Calculated properties

InTe (C2/m), -4.5% biaxial strain in the (001) plane by PBE+D3(BJ) → volume 31.1 Å³ per atom [measured: unstrained InTe (Fm-3m): volume 29.22 Å³/atom (diffraction)]